Simulation summary

Formula, Symmetry, Case, experimental value, Functional, Remark, Result
Mo3NbTaW(001) slab, #11, 8.5 Å film, -, vdW-DF2, doubtful: it includes the strain energy of another functional's geometry, surface energy 2.75 J/m²
Mo6NbTi, #38, -, -, optB88-vdW, -, electronic DOS in a window of about ±0.4 eV centered on the Fermi energy 0.635 states/eV per atom
GeSeSnTe(11-20) slab, #160, 4.2 Å film, -, DFT (r2SCAN), -, surface energy 0.19 J/m²
Co8Ga7Ni, #65, middle pair, -, r²SCAN+rVV10, doubtful: it includes the strain energy of another functional's geometry, pair interaction energy (negative = attractive) 0.190 eV
C2N5V2Zr5, #1, "point defect v(N)^{×} (site 2 of 5), 28-atom cell", -, DFT (r2SCAN), -, average outward relaxation of the first-neighbor shell around the defect 0.083 angstrom
InGa5Te4S2, Cm, "sheet, 2 layers", -, rVV10, -, electron band mass 0.30 mₑ
FeNbP, #62, -, -, DFT (PBEsol), -, θD^el 621.8 K
Pb4SeSnTe4, #166, -, -, DFT (PBEsol), -, V/N 31.9 Å^3/atom
Pb4SSeTe2, #10, "point defect V(Pb)^{×} (next to 2 S, 1 Se and 3 Te), 32-atom cell, from the pure elements", -, PET-MAD-S 1.6 (machine-learned potential), -, ΔEf 1.31 eV
1T'-Te2W, #11, "2D sheet, 4 layers", -, optPBE-vdW, -, electronic DOS in a window of about ±0.2 eV centered on the Fermi energy 0.190 states/eV per atom
Mg6O8Ti, #225, "point defect V(O)^{×} (6-fold site), 30-atom cell, from the pure elements", -, DFT (r2SCAN), -, ΔEf 7.35 eV
HgMgTe2(110) slab, #122, 9.1 Å film, -, PET-OMAD-S (machine-learned potential), -, surface energy 0.24 J/m²
In2MgZr9, #123, -, -, DFT (r2SCAN), -, electronic DOS in a window of about ±0.4 eV centered on the Fermi energy 0.900 states/eV per atom
Al4CoIr2Ni, #123, "point defect Au(Ni), 1 in 4", -, BLYP, doubtful: it includes the strain energy of another functional's geometry, substitutional energy 1.06 eV
AgBPt2, #11, "point defect Zn(Ag), 1 in 8", -, DFT (r2SCAN), -, electronic DOS in a window of about ±0.4 eV centered on the Fermi energy 0.241 states/eV per atom
α-cristobalite GeO2, -, -, GeO2 (P42/mnm): volume 9.26 Å³/atom (diffraction), PET-OMAD-S+D3(BJ) (machine-learned potential), -, V/N 13.9 Å^3/atom
Bi2Ge3Te6, #8, -, -, hybrid DFT (HSE06), -, electronic DOS in a window of about ±0.4 eV centered on the Fermi energy 0.194 states/eV per atom
Ag3AsCs3P, #160, -, -, DFT (PBEsol), -, mh* (harmonic average over directions) 1.030 mₑ; polycrystalline shear modulus in the Voigt-Reuss-Hill approximation 8.15 GPa; Young's modulus (Voigt–Reuss–Hill average) 21.83 GPa; highest zone-center phonon frequency of the computed cell 302.9 1/cm; Cs3Ag3P2–Cs3Ag3As2 mixing energy (R-3m endmembers as reference) 0.667 meV/atom; Poisson's ratio from the Hill-averaged bulk and shear moduli 0.339
YHfSb, P4/nmm, "neutral Y-on-Hf antisite, 24-atom cell", -, MN12-SX, -, electronic DOS in a window of about ±0.4 eV centered on the Fermi energy 0.601 states/eV per atom
Ga2SeY2(11-20) slab, #166, 4.1 Å film, -, SevenNet-0 (machine-learned potential), -, surface energy 0.87 J/m²
Fe2Ga2S5, #164, -, -, SevenNet-0 (machine-learned potential), not the ground state; doubtful: it includes the strain energy of another functional's geometry, formation energy from the elements -0.44 eV/atom
eldfellite (FeNaO8S2), -, "point defect Fe(S)^{×}, 36-atom cell", -, DFT (PBEsol), not the ground state; doubtful, calculated width of the largest electronic gap close to EF 0.247 eV
CN3NbW3, #187, -, -, DFT (PBEsol), -, electronic DOS in a window of about ±0.4 eV centered on the Fermi energy 0.346 states/eV per atom
S4V5, #87, "point defect Ru(V) (7-fold site), 10% Ru", -, hybrid DFT (HSE06), -, electronic DOS in a window of about ±0.4 eV centered on the Fermi energy 0.391 states/eV per atom
S3SeSnTa, #156, "point defect N(S) (site 2 of 3), 1 in 12", -, r²SCAN+D3(BJ), -, a-axis lattice constant 3.516 angstrom; unit-cell edge length c 11.70 angstrom; average bond length at the dopant site (3 nearest neighbors) 2.119 angstrom; ΔV/V (per-atom volumes) -4.100 %
Ni2Si3, #194, "point defect Co(Ni), 1 in 12", -, OFR2, doubtful: it includes the strain energy of another functional's geometry, substitutional energy -0.05 eV
As8CdSi4Zn3, #5, -, -, MS1, -, electron band mass 0.14 mₑ
Y5Ru2O12, C2/m, "Fe substituting for Ru, 1 in 4", -, DFT (PBEsol), doubtful: two programs disagree under PBEsol, substitutional energy -0.57 eV
BiO2, Pnna, "N substituting for O (2-fold site), 1 in 32", -, DFT (PBEsol), -, total spin moment ms of the cell 1 μ_B; highest spin moment of any atom 0.722 μ_B
Cr6InSi, Pm-3, "neutral Si vacancy, 32-atom cell, from the pure elements", -, DFT (PBEsol), -, ΔEf 4.51 eV
YInSe3, P21/m, -, -, SevenNet-0 (machine-learned potential), -, lowest optical-branch frequency at the BZ center (negative for an imaginary mode) 20.53 1/cm
BiSe3Sn(010) slab, #11, 6.0 Å film, -, DFT-LDA, doubtful: it includes the strain energy of another functional's geometry, surface energy 0.52 J/m²